DFT results

[r2SCAN+SOC] CsAlH2 (Cmcm) (remark: doubtful: it includes the strain energy of another functional's geometry): formation enthalpy = -0.27 eV per atom
[DFT-PBEsol] YZnSbO (100) (P4/nmm), 6.1 Å thick film (remark: doubtful): work function Φ = 3.13 eV
[MACE-MPA-0 (machine-learned potential)] MnPd4Cu3Ni (Fmm2): bulk modulus B_0 = 150 GPa
[DFT-r2SCAN] Fe2O3, (100) film, about 10 Å thick: magnetic moment per atom = 1.22 μB/atom
[r2SCAN+SOC] Pt4Ag (R-3m), neutral Pt vacancy (next to 3 Ag and 9 Pt), 35-atom cell: D(E) averaged from about 0.4 eV below to about 0.4 eV above E_F = 1.050 states/eV per atom
[EV93] LuSi2NbO8 (I-4), neutral Nb monovacancy (V_Nb), cell size N_atoms = 48: calculated largest E_g near the Fermi energy = 1.821 eV, calculated energy gap between occupied and unoccupied states = 0.000 eV
[HISS+SOC] Ru2ZnAl3 (P4/mmm), (101) surface, 11.7 Å film (remark: doubtful: it includes the strain energy of another functional's geometry): specific surface energy = 2.56 J m-2
[DFT-HSE06] MnZnSnSe4 (Imma), Al replacing Zn (Al_Zn), site fraction 1/4: total magnetic moment per cell = 19.51 μ_B, largest on-site spin moment = 4.558 μ_B
[DFT-r2SCAN] Y3ScAg2 (110) (P4/mmm), 7.5 Å thick film: specific surface energy = 1.05 J m-2
[DFT-PBEsol] Pb4SnS2Se3 (11-20) (R-3m), 8.5 Å thick film: electron affinity χ = 3.61 eV
[MACE-MPA-0 (machine-learned potential)] Zr4Mn (I4/m), (101) surface, 8.9 Å film: specific surface energy = 1.81 J m-2
[DFT-PBEsol] VW, (001)-oriented slab, thickness ≈ 9 Å, indexed as {110} in the underlying cubic cell, Hf substituted for the outermost V: D(E) averaged from about 0.2 eV below to about 0.2 eV above E_F = 1.001 states/eV per atom
[DFT-HSE06] Au8Sb (I4/mmm) (remark: doubtful: it includes the strain energy of another functional's geometry): formation enthalpy = 0.04 eV per atom
[DFT-PBEsol] EuPtGe (001) (P2_13), 6.5 Å thick film: calculated energy gap = 0.00 eV [experiment: bulk EuPtGe (P213): band gap 0 eV (metallic, no gap)]
[HSE06+D3] InSbSe3 (Cmc2_1), two-dimensional crystal, 1-layer-thick film: electron affinity χ = 4.56 eV
[DFT-PBEsol] Be2Cd5GaSe8 (I222), far pair (remark: doubtful: the cell, or its vacuum, may be too small for this result): defect pairing energy (negative when pairing is favourable) = -0.181 eV
[DFT-r2SCAN] ordered Mg0.5Zn0.5SiP2 (I-4), Be replacing Mg (Be_Mg), site fraction 1/5: substitution energy = 0.45 eV
[DFT-PBEsol] MgSc3Ru2 (110) (P4/mmm), 4.5 Å thick film (remark: doubtful): D(E) averaged from about 0.2 eV below to about 0.2 eV above E_F = 0.719 states/eV per atom
[DD-RSH-CAM] Sr2CaPbSe4 (P2/m), Al substituting for Pb, 1 in 4 (remark: doubtful: a hybrid seldom loses a moment, so this one has probably kept a false state from its start): calculated largest E_g near the Fermi energy = 1.795 eV, calculated energy gap between occupied and unoccupied states = 0.000 eV, total magnetic moment per cell = 0.000 μ_B, largest on-site spin moment = 0.000 μ_B
[r2SCAN+D3(BJ)] InGaN2 (Cc): calculated largest E_g near the Fermi energy = 0.899 eV, calculated energy gap between occupied and unoccupied states = 0.899 eV [experiment: In0.5Ga0.5N (alloy, wurtzite, P63mc): band gap 1.75 eV (film, 295 K, optical absorption)]
[DFT-r2SCAN] ordered In0.2Ga0.8P (100) (I-4m2), 5.9 Å thick film: specific surface energy = 0.92 J m-2
[DFT (LDA)] PtAg (P-3m1): D(E) averaged from about 0.2 eV below to about 0.2 eV above E_F = 0.717 states/eV per atom, mean Fermi velocity ⟨v_F⟩ = 5.078 10⁵ m/s
[SCAN] Ag2GeTe3 (Cmc2_1) (remark: doubtful: it includes the strain energy of another functional's geometry): formation enthalpy = -0.05 eV per atom
[rVV10] ScTeI (P3m1), neutral Te-on-I antisite, 27-atom cell, from the pure elements: formation energy = 1.62 eV
[DFT-r2SCAN] ordered Ta0.25Nb0.75P2 (P1): energy of mixing ΔE_mix (reference states: NbP2 and TaP2, both in space group C2/m) = -0.398 meV per atom
[DFT-PBEsol] YZr3Al8 (P3m1): unit cell dimension a = 5.298 Å, lattice constant c = 8.848 Å
[MEAM (force field)] Fe7Pt6 (R-3m): volume = 13.2 A^3/atom
[HISS] Pd5Se2 (P-1), I replacing Se (I_Se), site fraction 1/8: D(E) averaged from about 0.4 eV below to about 0.4 eV above E_F = 0.379 states/eV per atom
[DFT-PBEsol] ZrMo4 (I4/m): calculated energy gap = 0.00 eV
[DFT-PBEsol] La2FeZnO6 (R-3), neutral antisite Fe on the Zn sublattice (Fe_Zn), cell size N_atoms = 40: D(E) averaged from about 0.4 eV below to about 0.4 eV above E_F = 0.388 states/eV per atom, spin polarisation of the electronic states near the Fermi level = -91.91 %, total magnetic moment per cell = 11.97 μ_B, largest on-site spin moment = 3.298 μ_B
[r2SCAN+rVV10] Pt4Ni3PdAu4Ga4 (I4mm) (remark: doubtful: it includes the strain energy of another functional's geometry): energy of mixing ΔE_mix (reference states: PtPdAuGa and PtNiAuGa, both in space group P4mm) = 11.81 meV per atom
[HISS] V3W5 (P4/mmm), (110) surface, 4.4 Å film: work function Φ = 4.86 eV